Calculations on In2GaP3 (Imm2) (-0.8% uniaxial strain along [010]) with DFT-PBEsol yield a calculated band gap of 0.85 eV.
With DFT-PBEsol, we obtain for YInN2 (C2/m) ([100] axis strained by +2%, remaining dimensions unchanged) an average nearest-neighbor distance ⟨dNN⟩ of 2.360 angstrom, a d_min(Y–first shell) of 2.342 angstrom and a maximum distance from Y to its first-shell neighbors of 2.465 angstrom.
With DFT-r2SCAN, we obtain for Ga6AsSb5 (Cm) (constrained to the In6AsSb5 lattice) a calculated band gap of 0.00 eV.
With MACE-MPA-0 (machine-learned potential), we obtain for SnSi2O6 (C222) an atomic volume of 16.5 Å^3/atom.
With DFT-PBE, we obtain for Co3NiSi8 (C2/m) (ε_biax = +2.4% in the (100) plane) a N(E) within ~0.4 eV of EF of 0.300 states/eV per atom and an average of the two in-plane principal stresses (tension taken as positive) of 7.261 GPa.
Calculations on NbMoV2O8 (Pmmm) (+0.8% biaxial strain in the (001) plane) with DFT-PBE yield a net magnetic moment μ of 0.33 μB per atom.
With optB88-vdW, we obtain for BaMg2P2 (P-3m1) (ε_biax = +2.25% in the (0001) plane) (remark: doubtful: the cell isn't fully relaxed) an electron effective mass m* of 0.39 m_0.
Calculations on monoclinic NaOH (ε_biax = +1.5% in the (010) plane) with DFT-PBE yield an electron effective mass m* of 0.48 m_0.
Calculations on Mn3PtNi8 (C2/m) with DFT-PBEsol yield an E_form of -0.12 eV atom⁻¹.
Measurements on FeTe (P4/nmm) find an ordered moment of 2 μB (for Fe). With DFT-PBE, we obtain for hexagonal FeTe a N(E) within ~0.2 eV of EF of 0.822 states/eV per atom, an average band velocity magnitude at EF of 3.518 10⁵ m/s, a spin polarization near the Fermi level of -8.60 % and a largest local magnetic moment (spin contribution) of 1.556 μ_B.
Measurements on BN (hexagonal (layered), P63/mmc) find a smallest direct gap of 6.42 eV (film, 300 K, photocurrent excitation spectroscopy). With GW (G₀W₀@PBE), we obtain for BN (Fmm2) (+2.4% biaxial strain in the (010) plane, other dimensions held) a calculated direct band gap of 5.966 eV.
Experimentally, unstrained TiCoGe (Fe2P type, hexagonal, P-62m) has a = 6.222, c = 3.727 Å (X-ray diffraction). With DFT-PBE, we obtain for TiCoGe (P-62m) (ε_biax = +0.75% in the (0001) plane) a lattice parameter a of 6.223 angstrom, a c-axis length of 3.721 angstrom, a D_calc of 7.164 g/cm^3, an average nearest-neighbor distance ⟨dNN⟩ of 2.475 angstrom, a d_min(Ge–first shell) of 2.400 angstrom and a maximum distance from Ge to its first-shell neighbors of 2.671 angstrom.
Calculations on Mn3Fe8Co (R32) (uniaxially strained by -1.5% along [1-100]) with DFT-PBEsol yield a N(E) within ~0.4 eV of EF of 1.269 states/eV per atom, a ΔE vs. the undeformed cell of 3.505 meV atom⁻¹ and a stress along the uniaxial loading direction (positive for tension) of -7.584 GPa.
With PET-OMat-S (machine-learned potential), we obtain for Cd2Mg6S5Se3 (P3m1) an E_form of -1.17 eV atom⁻¹.
Calculations on Hf3SnO8 (I-42m) with revPBE yield an atomic volume of 11.7 Å^3/atom.
Calculations on MgCd2S2Se (P3m1) (ε_biax = -0.8% in the (11-20) plane) with DFT-PBEsol yield an atomic volume of 24.9 Å^3/atom.
With DFT-r2SCAN, we obtain for GaAl2BN4 (Pm) (at p = 12 GPa) an atomic volume of 9.0 Å^3/atom.
Calculations on AgAuSn8 (C222) with DFT-r2SCAN yield an atomic volume of 25.6 Å^3/atom.
With WC, we obtain for PbZnSSe (R3m) an atomic volume of 26.8 Å^3/atom.
With DFT-PBE, we obtain for GaAl3N4 (P-43m) (ε_biax = -1% in the (001) plane) an atomic volume of 10.8 Å^3/atom.
Calculations on a sheet of ZrMoSe4 (+0.5% in-plane uniaxial strain perpendicular to the shortest lattice vector) with DFT-PBEsol (remark: doubtful: the cell may not be fully relaxed) yield a N(E) within ~0.2 eV of EF of 0.568 states/eV per atom, a ΔE vs. the undeformed cell of 0.200 meV atom⁻¹ and a 2D uniaxial stress σ (positive in tension) of 0.367 N/m.
Calculations on Ga2Al2PAs3 (Cm) (uniaxially strained by +2% along [100]) with GFN1-xTB (tight binding) yield a ΔE vs. the undeformed cell of 2.671 meV atom⁻¹ and a stress along the uniaxial loading direction (positive for tension) of 1.888 GPa.
With DFT-PBEsol, we obtain for ZrTaW2N4 (R-3m) an E_form of -0.75 eV atom⁻¹.
With rev-vdW-DF2, we obtain for WMoSe2Te2 (P3m1) (-0.75% uniaxial strain along [11-20]) a strain averaged over the two transverse directions of 0.147 %.
Calculations on W3MoSe8 (Pmm2) (at p = 1.5 GPa) with PBE+D3(BJ) yield a maximum distance from Se to its first-shell neighbors of 2.531 angstrom and a volume strain εV of -2.625 %.
As measured, unstrained NaFeO2 (R-3m) has a saturation moment per atom of 1.25 μB (in a saturating field, pulsed-field magnetization to 25 T). Calculations on NaFeO2 (C2/m) (ε_biax = +0.8% in the (100) plane) with DFT-r2SCAN yield a net magnetic moment μ of 0.00 μB per atom.
Calculations on W2Mo2S3Se5 (P3m1) (+1.5% biaxial strain in (0001), no Poisson relaxation) with GFN1-xTB (tight binding) yield an electron effective mass m* of 0.89 m_0.
Calculations on ScC2 (P6/mmm) with DFT-r2SCAN yield a N(E) within ~0.2 eV of EF of 0.316 states/eV per atom and an average band velocity magnitude at EF of 6.907 10⁵ m/s.
Calculations on Mg2Cu3O5 (I-4m2) with SCAN (remark: doubtful: it includes the strain energy of another functional's geometry) yield an E_form of -1.51 eV atom⁻¹.
Calculations on CoNiCuAl (P4mm) with DFT-PBE (remark: doubtful) yield an average band velocity magnitude at EF of 2.529 10⁵ m/s.
With DFT-r2SCAN, we obtain for MnCoPtNi (Pmmm) (+4.5% biaxial strain in the (001) plane, other dimensions held) a net magnetic moment μ of 1.76 μB per atom.
With DFT-PBE, we obtain for MnFeCoIn (F-43m) a calculated band gap of 0.00 eV.